Calculated properties

tetragonal Al₂MgSe₄ (space group No. 82)
functional: HSE06
B0: 37 GPa

trigonal CdNaRbF₆ (space group No. 149)
functional: PET-MAD-S 1.6 (machine-learned potential)
B0: 22 GPa

tetragonal GaNi₂Ti₃ (space group No. 123)
functional: PBEsol
B0: 149 GPa

orthorhombic ordered HfTe₀.₅Se₀.₅ (space group No. 74)
functional: rVV10
B0: 46 GPa

hexagonal TaNaO₂ (space group No. 194)
functional: MACE-MPA-0 (machine-learned potential)
B0: 171 GPa

SrHfPd2Al (space group I-4m2)
functional: MACE-MPA-0 (machine-learned potential)
B0: 68 GPa

tetragonal Ga₂IrRu (space group No. 123)
functional: PBEsol
B0: 239 GPa

rhombohedral ordered Sn₀.₈Ge₀.₂Te (space group No. 166)
functional: PBEsol
B0: 49 GPa
experimental value: Sn0.8Ge0.2Te (alloy, Fm-3m): bulk modulus = 36.89 GPa (diamond-anvil synchrotron X-ray diffraction at room temperature)

orthorhombic ordered Ga₀.₂₅Al₀.₇₅Sb₀.₇₅As₀.₂₅ (space group No. 25)
functional: HSE06
B0: 59 GPa

orthorhombic Al₂Ir (space group No. 71)
functional: PBEsol
B0: 193 GPa

tetragonal Ga₂SbSe (space group No. 123)
functional: PBEsol
B0: 67 GPa

orthorhombic SnCu₂S₂Se (space group No. 36)
functional: PET-OMat-S (machine-learned potential)
B0: 61 GPa